Calculated properties

| Compound | Space group | Case | Method | Remark | Result | expt. |
|---|---|---|---|---|---|---|
| CdAuY | P4/mmm, No. 123 | - | PET-OMat-S (machine-learned potential) | - | c44 21.80 GPa; frequency of the highest optical mode at Γ in the computed cell 174.9 cm⁻¹; Poisson's ratio (Hill) 0.362; aggregate compressional wave velocity V_P 3.262 km/s; speed of sound (shear waves, polycrystal) 1.516 km/s; Debye temperature from elastic constants 179.2 K | - |
| Ga2BeTe4 | I-4, No. 82 | - | PBEsol | - | reciprocal of the direction-averaged inverse hole effective mass 0.218 m₀ | - |
| HfI2Cl | Ama2, No. 40 | - | rev-vdW-DF2 | - | volume per atom 34 Å3/atom | - |
| ordered Ti0.75Hf0.25 | P6_3/mmc, No. 194 | - | vdW-DF3-opt1 | - | N(E) within ~0.4 eV of E_F 1.299 states/eV per atom | - |
| SnVO4 | Cmmm, No. 65 | superlattice with 1/1 periodicity | HSE06 | doubtful: it includes the strain energy of another functional's geometry | formation energy from the elements -2.1 eV atom⁻¹ | - |
| Cu3KRb2AsP | R3m, No. 160 | - | HSE06 | - | volume per atom 27 Å3/atom | - |
| Cr2P | Fm-3m, No. 225 | - | r2SCAN | doubtful | formation energy from the elements -0.1 eV atom⁻¹ | - |
| RhRuHf2 | P4/mmm, No. 123 | superlattice with 4/4 periodicity | MS-PBEl | - | computed energy gap 0.0 eV | - |
| Cr4In | I4/m | - | LDA | not the ground state; doubtful | computed energy gap 0.0 eV | - |
| GaNiSc | Imma, No. 74 | - | PBEsol | - | speed of sound (shear waves, polycrystal) 3.275 km/s; Debye temperature from elastic constants 442.3 K | - |
| InCdZn2Ca2Ba | R3m, No. 160 | superlattice with 1/1 periodicity | HSEsol | - | N(E) within ~0.4 eV of E_F 0.522 states/eV per atom | - |
| AgAu | Pm-3m | 1 + 1 superlattice | SG4 | - | volume per atom 17 Å3/atom | - |
| MgCdTe2 | C2/m | - | r2SCAN | - | formation energy from the elements -0.7 eV atom⁻¹ | - |
| NiCoTa4 | Cmme, No. 67 | superlattice with 1/1 periodicity | PET-OMat-S (machine-learned potential) | - | formation energy from the elements -0.2 eV atom⁻¹ | - |
| VTiB2 | C2/m, No. 12 | superlattice with 2/2 periodicity | r2SCAN | - | volume per atom 10 Å3/atom | - |
| ordered Ta0.5Nb0.5Au3Zn2 | P4/mmm, No. 123 | superlattice with 2/2 periodicity | r2SCAN | - | computed energy gap 0.0 eV | - |
| Pd2Ni2Si | Cmmm, No. 65 | superlattice with 1/1 periodicity | PBEsol | - | spectral reflectance at 589 nm 57.79 %; index of refraction at 589 nm 2.498; Im(ñ) at 589 nm 3.382; index of refraction at 193 nm 1.286; Im(ñ) at 193 nm 1.736 | - |
| ordered CrCoAl0.5Ga0.5 | Aem2, No. 39 | superlattice with 2/2 periodicity | MACE-MPA-0 (machine-learned potential) | - | volume per atom 12 Å3/atom | - |
| Al2SeSBrCl | Pm, No. 6 | superlattice with 1/1 periodicity | r2SCAN+D3(BJ) | - | volume per atom 25 Å3/atom | - |
| SnAlTa3Zr | Aem2, No. 39 | superlattice with 1/1 periodicity | PBEsol | - | volume per atom 19 Å3/atom | - |
| Al2RuCu | P4/mmm, No. 123 | superlattice with 4/4 periodicity | r2SCAN | - | crystal density 6.913 g/cm^3; mean nearest-neighbour distance 2.550 Å; lattice parameter a 3.003 Å; c-axis length 23.29 Å; average distance between Ru and its 8 nearest neighbours 2.572 Å; average distance between Cu and its 8 nearest neighbours 2.578 Å | - |
| Pd2V | Immm, No. 71 | - | PBEsol | - | lattice parameter a 2.703 Å; lattice parameter b 3.758 Å; c-axis length 8.201 Å; crystal density 10.52 g/cm^3; mean nearest-neighbour distance 2.664 Å; average distance between Pd and its 12 nearest neighbours 2.701 Å | a = 2.75, b = 3.751, c = 8.25 Å (diffraction, on the paper's own axes) |
| FeCu3S4 | P-43m, No. 215 | - | r2SCAN | - | speed of sound (shear waves, polycrystal) 2.372 km/s; Debye temperature from elastic constants 295.2 K | - |
| LiNbO3-type ZnGeO3 | R3c, No. 161 | - | SevenNet-0 (machine-learned potential) | - | volume per atom 10 Å3/atom | - |